First-principles data

According to optB86b-vdW, cadmium tetraphosphide (P21/c) has an atomic volume of 20.6 Å^3/atom. In experiments on it, the volume is 20.67 Å³/atom (diffraction).
According to r²SCAN0, orthorhombic calcium metatantalate has an atomic volume of 12.2 Å^3/atom. Measurements on it find a volume of 12.41 Å³/atom (diffraction).
At the PBEsol level, Y-124 (Y-124) shows an atomic volume of 13.2 Å^3/atom. Experiment gives it a volume of 13.49 Å³/atom (295 K, diffraction).
At the HSEsol level, sodium triborate (P21/c) shows an atomic volume of 11.0 Å^3/atom. Measurements on it find a volume of 11.12 Å³/atom (diffraction).